Compound  Symmetry  Functional  Remark  Magnetic moment [μB/atom]  experiment
F6FeGe  P-1  r2SCAN+U  -  0.00  -
Ti4Mn3Cu  Im-3m  r²SCAN  -  0.20  -
sodium ferrite  P21/c  r2SCAN+U  -  0.00  NaFeO2 (R-3m): saturation moment per atom = 1.25 μB (in a saturating field, pulsed-field magnetization to 25 T)
lead(IV) oxide  Fm-3m  GGA-PBE  -  0.00  -
B7Se2  C2  r2SCAN+rVV10  -  0.00  -
Lu4MnNi3Si4  P21/m  LDA  -  0.00  -
FePdF6  P-1  r2SCAN+U  -  0.50  -
Li5N3Ni3  P-62m  r²SCAN  -  0.00  -
B1 yttrium mononitride  -  r2SCAN+rVV10  -  0.00  -
mercuric bromoiodide  P213  r2SCAN+D4  -  0.00  -
CdZn2BeTe4  I-42m  r2SCANh  -  0.00  -
Ca2Ir3Zn14  R-3m  r²SCAN  -  0.00  -
Al2Si2O7  P-31m  r²SCAN  -  0.00  -
Ge4La2PdPtSi2  P4mm  GGA-PBEsol  -  0.00  -
Co4HfSi2Ti  P4/mmm  r²SCAN  -  0.50  -
As2EuTh2  R-3m  r²SCAN  the magnetic order is undecided  0.00  -
HNiO4Ru  Pm  r2SCAN+U  -  0.00  -
Fe3Hf4Mn5  Amm2  r²SCAN  the magnetic order is undecided  0.94  -
scandium orthotantalate  P-1  r²SCAN  -  0.00  -
Bi4CdCs2Zn3  Ibam  r2SCAN+rVV10  -  0.00  -
MoNRe  P3m1  r²SCAN  -  0.00  -
K2PtRb2Se5  Pmma  r2SCAN+rVV10  -  0.00  -
BaCd2Eu  Fm-3m  r²SCAN  -  0.00  -
Mg2SeTe  R-3m  r²SCAN  -  0.00  -